| Compound | Symmetry | Case | Method | Remark | Result | measured |
|---|---|---|---|---|---|---|
| ZnHgSSe | Pmm2 | -1.5% biaxial strain in the (001) plane | r2SCAN | - | theoretical E_gap 0.47 eV | - |
| IrRh2 | P-3m1 | - | PBE | - | theoretical E_gap 0.00 eV | - |
| Ag2CoV2O7 | P-421m | - | PBE+U | - | average volume per atom 15.9 Å3/atom | - |
| Bi2S3 | R-3m | - | PBEsol0 | - | theoretical lowest direct bandgap 1.901 eV | Bi2S3 (Pnma): smallest direct gap 1.7 eV (electrodeposited film) |
| HfZrTi2O8 | I-4m2 | - | SevenNet-l3i5 (machine-learned potential) | - | average volume per atom 12.5 Å3/atom | - |
| NbMoRu6 | P4/mmm | - | r2SCAN | - | enthalpy of formation -0.08 eV per atom | - |
| NbWO4 | Cmmm | at 4 GPa | PBE | - | longest W–neighbour distance in the first coordination sphere 2.042 Å; change in cell volume -1.498 % | - |
| Sb2Se2Te | R-3m | - | PBE+D3(BJ) | without LO-TO splitting | highest Γ-point phonon frequency 193 cm-1 | - |
| chalcopyrite AgInTe2 | - | - | PBE | - | average volume per atom 35.1 Å3/atom | volume 33.02 Å³/atom (diffraction) |
| In2PbP2 | Cmcm | +1.6% uniaxial strain along [100] | PBE | - | elastic strain energy 2.175 meV/atom; axial stress under uniaxial loading (tensile positive) 1.592 GPa | - |
| La2GeMoN4 | P-6m2 | - | PBE | - | average volume per atom 14.6 Å3/atom | - |
| Na3SbS3 | R3c | at 2 GPa | GLLB-SC | - | hole eff. mass (directional harmonic avg.) 0.893 m₀ | - |
| Ba2RuNbO6 | P4/mmm | - | SevenNet-l3i5 (machine-learned potential) | without LO-TO splitting | highest Γ-point phonon frequency 660 cm-1 | - |
| MgCdTe2 | I-42d | - | PBEsol | - | volumetric mass density 4.815 g cm⁻³; mean nearest-neighbour distance 2.793 Å; lattice constant a 6.460 Å; c-axis length 12.95 Å; minimum nearest-neighbour distance for Cd 2.814 Å | - |
| NiBr2 | P-3m1 | started as C2/m | LDA | - | highest spin magnetic moment among all atomic sites 1.343 μB | NiBr2 (CdCl2 type, R-3m): ordered moment 2 μB (for Ni) |
| PtPdSi2 | Pmc21 | +4.5% shear strain between [010] and [100] | PBE | - | mean nearest-neighbour distance 2.436 Å; shortest Si–neighbor distance in the first coordination shell 2.427 Å; longest Si–neighbour distance in the first coordination sphere 2.932 Å | - |